{"compound": "NiPSe", "space_group": "Pbca", "method": "r²SCAN", "enthalpy of formation [eV per atom]": -0.31}
{"compound": "cation-ordered rock salt lithium orthoniobate", "method": "r²SCAN", "computed Eg [eV]": 4.48}
{"compound": "CaHo₂MgSe₄", "space_group": "I4/mmm", "method": "r²SCAN", "enthalpy of formation [eV per atom]": -1.88}
{"compound": "CdIn6SnP8", "space_group": "F-43m", "method": "r²SCAN+rVV10, with faces that a learned potential relaxed and DFT didn't", "formation energy of a 5 nm nanoparticle from MLIP-relaxed slabs (no DFT relaxation) [eV per atom]": -0.104}
{"compound": "LiAgF₄", "space_group": "I4̄", "method": "HSEsol", "computed Eg [eV]": 4.36}
{"compound": "Zr2Pd2CuAu3", "space_group": "P21/m", "method": "r²SCAN", "mean atomic volume [Å³ per atom]": 16.9}
{"compound": "Li2HgCl4", "space_group": "Cmmm", "method": "G0W0 from r²SCAN", "computed G₀W₀ quasiparticle band gap [eV]": 4.61}
{"compound": "Na₂La₂Hf₅Be₁₁", "space_group": "R3̄m", "method": "r²SCAN+rVV10", "enthalpy of formation [eV per atom]": -0.12}
{"compound": "Ba₇SrMn₄O₁₂", "space_group": "Pm", "method": "r²SCAN+U", "largest local moment [μ_B]": 3.85, "magnetization [T]": 0.00, "lowest energy among non-FM spin configurations, referenced to FM [meV per magnetic atom]": -36.4}
{"compound": "Ca₄₃Sc₆Al₁₇", "space_group": "P1", "system": "Nᵢ defect", "method": "r²SCAN", "binding energy Eb of one inserted N atom [eV]": 4.49, "change in cell volume induced by one extra nitrogen atom [Å3]": -3.8, "net cell magnetic moment change ΔM for one added N atom [μ_B]": 4.24}
{"compound": "Th₂SnO₅", "space_group": "P4/nmm", "method": "r²SCAN", "crystal density [g/cm^3]": 8.82, "formation energy ΔEcp relative to the most competing phases [meV/atom]": 24, "E_coh per atom [eV per atom]": 7.14}
{"compound": "L-antimony(III) oxyfluoride", "method": "rev-vdW-DF2", "mean atomic volume [Å³ per atom]": 17.4, "expt.": "volume = 16.62 Å³/atom (diffraction)"}